Task: estimate the DFT-PBE result for monoclinic Ge5 Si9 in C2 (biaxially strained by +1.6% in the (001) plane, cell otherwise fixed).
Answer: theoretical direct band gap 0.883 eV

Q: What does DFT-PBE give for anatase-type zirconia in I41/amd?
A: The theoretical direct band gap is 4.018 eV.
Measurements on ZrO2 (monoclinic, P21/c) find a smallest direct gap of 5.3 eV (electron energy loss spectroscopy).

Q: What does PBEsol0 give for Mg5Se4Te in I-4m2?
A: The theoretical direct band gap is 3.493 eV.

Task: estimate the DFT-PBE result for cubic cadmium pyrovanadate in Fd-3m.
Answer: theoretical direct band gap 1.773 eV

Task: estimate the HSE06@PBE result for trigonal ordered Si0.5Ge0.5 in P3m1 (uniaxial strain ε = -0.75% along [0001]).
Answer: theoretical direct band gap 0.912 eV

Task: estimate the HSE06@PBE result for rhombohedral Br12 Cs4 Ga1 Nb1 in R-3m (ε = +1% along [1-100], all other strain components zero).
Answer: theoretical direct band gap 1.844 eV

Task: estimate the GW (G0W0@PBE) result for rhombohedral alumina in R-3 (uniaxial strain ε = +1% along [0001]).
Answer: theoretical direct band gap 8.572 eV
Experiment gives unstrained Al2O3 (α, R-3c) a band gap of 8.8 eV (direct).

Task: estimate the GLLB-SC result for monoclinic Cd1 Li2 O4 Si1 in C2/m.
Answer: theoretical direct band gap 4.901 eV

Task: estimate the DFT-PBE result for orthorhombic Al3 As3 Ga1 Sb1 in Ima2.
Answer: theoretical direct band gap 0.564 eV

Task: estimate the GW (G0W0@LDA) result for YScInN3 in P3m1.
Answer: theoretical direct band gap 3.055 eV

Q: What does HSE06@PBE give for monoclinic Ge3 Pb1 S4 in Cm?
A: The theoretical direct band gap is 1.722 eV.

Q: What does DFT (r2SCAN) give for tetragonal Br2 Cl1 I1 In2 Tl2 in P4mm?
A: The theoretical direct band gap is 1.818 eV.